DFT results

Formula	Space group	System	Theory	Result	expt.
La2Ni3P4	P-4m2	Co substitutional on Ni (site 3 of 3), 1/12 substitution	r2SCAN	lattice constant a 4.027 Å; lattice constant c 9.236 Å; mean distance from the doped site to its 4 nearest neighbours 2.265 Å; change in volume per atom -0.155 %	-
Mg4Pd5Bi4	R3m	In substitutional on Mg (13-fold site), with 25% indium	r2SCAN	lattice constant a 4.621 Å; lattice constant c 45.48 Å; mean distance from the doped site to its 13 nearest neighbours 3.099 Å; change in volume per atom 1.604 %	-
CaRuGa2	R-3m	-	r2SCAN	lattice constant a 4.196 Å; lattice constant c 15.79 Å; density 5.804 g/cm³; mean distance to the nearest neighbour 2.664 Å; shortest distance between two atoms 2.508 Å	-
Cu2SnTe3	Cm	-	r2SCAN	lattice constant a 7.483 Å; lattice constant b 12.99 Å; lattice constant c 4.363 Å	-
WSi2C3	P3m1	-	r2SCAN	lattice constant a 3.096 Å; lattice constant c 8.094 Å	-
ZrCo2Zn	P4/mmm	Hg substituting for Zn, 1 in 8	r2SCAN	lattice constant a 4.045 Å; lattice constant c 3.308 Å; mean distance from the doped site to its 12 nearest neighbours 2.747 Å; change in volume per atom 1.456 %	-
dicalcium cuprate	Immm	Bi substitutional on Cu, with 20% bismuth	r2SCAN	lattice constant a 3.300 Å; lattice constant b 3.811 Å; lattice constant c 12.45 Å; mean distance from the doped site to its 4 nearest neighbours 2.152 Å; change in volume per atom 5.277 %	-
MoRuAl4	Cmmm	-	r2SCAN	lattice constant a 4.514 Å; lattice constant b 8.492 Å; lattice constant c 4.523 Å	-
InGa6As6Sb	Cm	-	r2SCAN	lattice constant a 7.101 Å; lattice constant b 4.099 Å; lattice constant c 23.62 Å	-
Sn2F3Cl	P213	Br substitutional on Cl, 1/4 substitution	r2SCAN	lattice constant a 7.885 Å; mean distance from the doped site to its 15 nearest neighbours 3.307 Å; change in volume per atom 2.196 %	-
La3Ag2Al7	R-3m	-	r2SCAN	lattice constant a 5.706 Å; lattice constant c 27.01 Å	-
Zn3Ta2O8	C2/c	-	HSE06	lattice constant a 8.866 Å; lattice constant b 8.433 Å; lattice constant c 9.544 Å; β of the conventional cell 115.7 °	a = 9.499, b = 8.411, c = 8.881 Å (single crystal, single-crystal X-ray diffraction, on the paper's own axes)